First-principles data

crystal, space group, system, experimental value, method, result
Sr2ZnAsBi, P21/m, -, -, PET-OMAD-S+D3(BJ) (machine-learned potential), lowest optical phonon at the zone centre (negative if imaginary) 33.22 cm⁻¹; mean lattice thermal conductivity at 300 K 1.460 W/(m K); mean lattice thermal conductivity at 300 K with a single isotope of each element 1.464 W/(m K)
S3Ti, P21/m, -, band gap = 1.0 eV, rVV10, theoretical band gap 0.32 eV
Hf5O6Zr, P-6, +3% shear strain between [1-100] and [0001], -, HSE06, energy relative to the unstrained cell 5.195 meV/atom; shear stress 4.442 GPa
Au2BaCaMg, I-4m2, -, -, LDA+SOC, density of states within about 0.2 eV of the Fermi level 0.607 states/eV per atom